Computed values

1. LuHgF3 (Pm-3m, No. 221): r2SCAN meta-GGA ΔH_f -3.30 eV/atom
2. ZrCu2Be3 (Cmmm, No. 65): r2SCAN meta-GGA ΔH_f -0.21 eV/atom
3. As2S3 (R3c, No. 161): r2SCAN+rVV10 total magnetic moment per atom 0.00 μB/atom
4. YAuSn (R3m, No. 160): r2SCAN+rVV10 ρ 9.23 g/cm³, decomposition energy (negative if stable) 32 meV atom⁻¹, cohesion energy 4.81 eV/atom, electronic DOS g(E_F) 0.08 per eV per atom
5. Li4Al3H13 (P-43m, No. 215): r2SCAN meta-GGA ΔH_f -0.18 eV/atom
6. Cs2PdBr6 (P-3m1, No. 164): HSEsol total magnetic moment per atom 0.00 μB/atom
7. WBeB4 (P-6m2, No. 187): r2SCAN meta-GGA V/N 8.0 Å3/atom
8. Cs3FeF6 (Fm-3m, No. 225): r2SCAN+U calculated direct band gap 4.01 eV
9. AgAs2P2Br (P-1, No. 2): r2SCAN meta-GGA V/N 24.9 Å3/atom
10. sulvanite-type Cu3TaSe4: DD-r2SCANH with spin-orbit coupling calculated bandgap 2.60 eV; vs observed: band gap 2.43 eV (powder, optical absorption)
11. LiNbN2 (P21/m): r2SCAN+rVV10 total magnetic moment per atom 0.00 μB/atom
12. ZrFe6Ga6 (Immm, No. 71): r2SCAN meta-GGA max. atomic moment 2.56 μ_B, magnetisation μ_0M 0.90 T, absolute value of the spin polarization at E_F 42 %, energetic preference for ferromagnetism over the lowest-lying alternative ordering 25 meV per magnetic atom